Calculated properties

At the DFT-LDA level, a (110)-oriented surface of Fe-Co-Ni compound Fe₂CoNi (space group Pmmm) (7.9 Å film) shows a γ_surf of 2.9 J/m2.
At the DFT (PBEsol) level, an ultrathin sheet of TaSnTe₄ (tantalum tin telluride) (space group P2/m) (1 layer) (remark: doubtful: the k-mesh, or the interpolation on it, may be too coarse) shows a DOS within ~0.2 eV of E_F of 0.263 states/eV per atom.
At the SCAN level, a substitutional Al dopant in carbon (space group Ia3̄) (1 in 32) (remark: doubtful: it includes the strain energy of another functional's geometry) shows a substitutional energy of 5.2 eV.
At the r2SCAN+D3(BJ) level, LiBi₈InTe₁₄ (lithium bismuth indium telluride) (space group P2/m) (remark: doubtful: it includes the strain energy of another functional's geometry) shows a formation enthalpy of -0.3 eV per atom.
According to DFT (PBE), Hf₆NiSb₂ (hafnium nickel antimonide) (space group P31m) has an a of 7.723 Å and a unit cell dimension c of 3.622 Å.
At the rSCAN level, an ultrathin sheet of TaBiS₂Se₂ (space group Cm) (1 layer) shows a calculated electronic band gap of 0.0 eV.
According to DFT (PBE), a (100)-oriented surface of Al₂InPAs₂ (space group Imm2) (8.2 Å film) has a VBM depth below vacuum of 5.3 eV.
At the CHGNet 0.3.0 (machine-learned potential) level, AlIn₃P₄ (aluminum indium phosphide) (space group P4̄3m) shows a speed of sound (shear waves, polycrystal) of 1.352 km s⁻¹ and a Debye temperature Θ_D from the average sound velocity of 157.2 K.
According to DFT (PBE), neutral Mn on the As site (next to 6 Mn and 3 Pd) in MnPdAs (manganese palladium arsenide) (space group P31m) (27-atom cell, from the pure elements) has a formation energy E_f of 2.0 eV.
According to PW91, a (100)-oriented surface of Au-Cu-Sn compound Au₃CuSn₄ (space group C2/m) (5.4 Å film) (remark: doubtful: it includes the strain energy of another functional's geometry) has a γ_surf of 0.9 J/m2.
According to LAK, a neutral Ta vacancy (next to 6 P) in Ta2Nb2AsP3 (space group Cm) (24-atom cell) has a maximum atom-resolved spin moment of 0.177 μ_B.
According to DFT (PBE), Ge-site As in PbGe (lead germanide) (space group F4̄3m) (1 in 16) has an a of 6.455 Å, a mean dopant-site bond length (CN = 4) of 2.841 Å and a volumetric strain based on volume per atom of 0.731 %.
According to MS2, an ultrathin sheet of Ga₄TeSeS₂ (space group Cm) (2 layers) (remark: doubtful) has an electron affinity χ of 4.4 eV.
According to DFT (PBEsol), neutral N on the P site in AlGaNP (space group R3m) (52-atom cell) has a DOS within ~0.4 eV of E_F of 0.154 states/eV per atom.
According to DFT (PBE), the (11-20) surface of Ga2NAs (space group R3m) (7.3 Å film) has an electron affinity χ of 4.4 eV.
At the HSE06@PBE level, BAl₃N₄ (space group Cm) shows a calculated electronic band gap of 5.6 eV.
According to DFT-LDA, a (010) film of TiSi2 (about 8 Å thick) has an a of 4.737 Å, a lattice parameter b of 4.843 Å, an average nearest-neighbor distance of 2.479 Å and a vertical distance between the top and bottom atoms of 7.040 Å.
At the DFT (PBEsol) level, the (100) surface of In4GaP5 (space group Imm2) (4.1 Å film) shows an average nearest-neighbor distance of 2.412 Å, a separation of the film's two opposite outermost atomic planes of 2.684 Å and a shortest nearest-neighbor distance of 2.288 Å.
According to DFT (PBE), a (110)-oriented surface of YSc₄N₅ (yttrium scandium nitride) (space group C2/m) (9.1 Å film) has an electron affinity χ of 2.8 eV.
At the r2SCAN meta-GGA level, a neutral Al vacancy (site 2 of 5) in GaAl₅P₆ (gallium aluminum phosphide) (space group Cm) (36-atom cell, from the pure elements) shows a formation energy E_f of 5.4 eV.
At the DFT (PBE) level, the (0001) surface of hcp Pb (space group P63/mmc) (14.6 Å film) shows a DOS within ~0.2 eV of E_F of 0.654 states/eV per atom.
At the r2SCAN+rVV10 level, a (101̄0)-oriented surface of cinnabar-type mercuric selenide (9.8 Å film) shows an electron affinity χ of 4.6 eV.
At the MS2 level, neutral B at an interstitial site in C15 yttrium dialuminide (24-atom cell) shows a DOS within ~0.4 eV of E_F of 0.379 states/eV per atom.
According to DFT (PBEsol), a (001)-oriented surface of GeSiO₄ (space group P2₁) (14.1 Å film) has a VBM depth below vacuum of 8.1 eV.
At the HSE06 hybrid DFT level, an ultrathin sheet of γ-indium monoselenide (space group R3m) (1 layer) shows a VBM depth below vacuum of 6.5 eV.
According to DFT-LDA, a (110)-oriented surface of Na₂PS₃ (space group C2/m) (5.6 Å film) has a VBM depth below vacuum of 4.8 eV.
At the PET-OMat-S (machine-learned potential) level, neutral W on the S site in a sheet of tungsten disulphide (36-atom cell, S-rich) shows a formation energy E_f of 8.7 eV.
In the lab, bulk ZrO2 (monoclinic, P21/c) shows a smallest direct gap of 5.3 eV (electron energy loss spectroscopy). At the r2SCAN meta-GGA level, the (100) surface of monoclinic ZrO2 (space group P21/c) (5.1 Å film) shows a calculated lowest direct band-gap energy E_dir of 3.970 eV.
According to PBE+D3(BJ), Te substituting for Br in AuBr (space group Fddd) (under +2% of biaxial strain in the (110) plane, 1 in 16) has a total spin moment per cell of 1 μ_B and a maximum atom-resolved spin moment of 0.806 μ_B.
According to optB88-vdW, a (101)-oriented surface of LaSbTe (space group P4/nmm) (7.9 Å film) (remark: doubtful: it includes the strain energy of another functional's geometry) has a γ_surf of 0.7 J/m2.
According to r2SCAN meta-GGA, a neutral Ge vacancy (site 1 of 3) in SnGe₃O₈ (space group P2) (24-atom cell) has a mean outward displacement of first-shell atoms from the defect site of 0.083 Å and a maximum host-atom displacement Δr_max of 0.195 Å.
At the SevenNet-0 (machine-learned potential) level, Ge₂Sb₂Se₂TeS₂ (space group Cm) shows a maximum zone-centre phonon frequency ω_max of the modelled cell of 234.9 cm-1.